Calculated properties

| Compound | Space group | System | Method | Remark | WF [eV] | measured |
|---|---|---|---|---|---|---|
| rocksalt hafnium monocarbide | Fm-3m, cubic | (110) surface plane, 9.7 Å thick film | DFT-PBE | - | 3.5 | HfC (Fm-3m): work function 4.63 eV |
| As$_{2}$CaPd$_{2}$ | I4/mmm, tetragonal | (100) surface plane, 4.3 Å thick film | DFT (LDA) | - | 4.4 | - |
| PtSi$_{2}$Ti | - | slab model of the (010) surface, ≈11-Å-thick layer with the outermost Si substituted by Al, indices in the ordered crystal's lattice basis | rVV10 | - | 4.3 | - |
| B$_{2}$FeNi | P2$_{1}$/m, monoclinic | (010) surface plane, 4.5 Å thick film | DFT-PBEsol | doubtful | 5.3 | - |
| TiO (titanium(II) oxide) | - | slab model of the (10-11) surface, thickness ≈ 7 Å, N substituted for the outermost O | DFT-PBEsol | - | 3.8 | - |
| Hf2Zr3N5 | C2/m | (100) surface, 9.3 Å film | DFT-PBEsol | - | 4.0 | - |
| MoSeTe | Pm, monoclinic | ultrathin sheet, 2L | DFT (LDA) | doubtful | 4.9 | - |
| InBi (indium monobismuthide) | P4/nmm, tetragonal | (100) surface plane, 4.9 Å thick film | DFT-PBE | - | 4.0 | - |
| Hf4Al2CN | P-3m1 | (11-20) surface, 6.4 Å film | DFT-PBEsol | - | 3.4 | - |
| C$_{2}$NbV | P-6m2, hexagonal | (11-20) surface plane, 8.8 Å thick film | DFT-PBEsol | - | 3.7 | - |
| Pb$_{5}$Se$_{4}$Te | R-3m, rhombohedral | (11-20) surface plane, 6.5 Å thick film | DFT (LDA) | - | 4.6 | - |
| TiTaRu2 | P4/mmm | (110) surface, 8.7 Å film | DFT-r2SCAN | - | 4.6 | - |
| CsRb$_{3}$ | Fm-3m, cubic | (110) surface plane, 8.0 Å thick film | DFT-r2SCAN | - | 2.1 | - |
| Al | Fm-3m | (111) surface, 9.2 Å film | RPBE+D3 | - | 4.0 | work function 4.25 eV (single crystal, (111) face, clean surface) |
| hcp Ni | P63/mmc | (0001) surface, 8.0 Å film | vdW-DF-C09 | - | 5.1 | Ni (fcc, Fm-3m): work function 5 eV (photoelectric) |
| Cu$_{5}$Ni | Cmmm, orthorhombic | (010) surface plane, 5.3 Å thick film | optB88-vdW | - | 4.8 | - |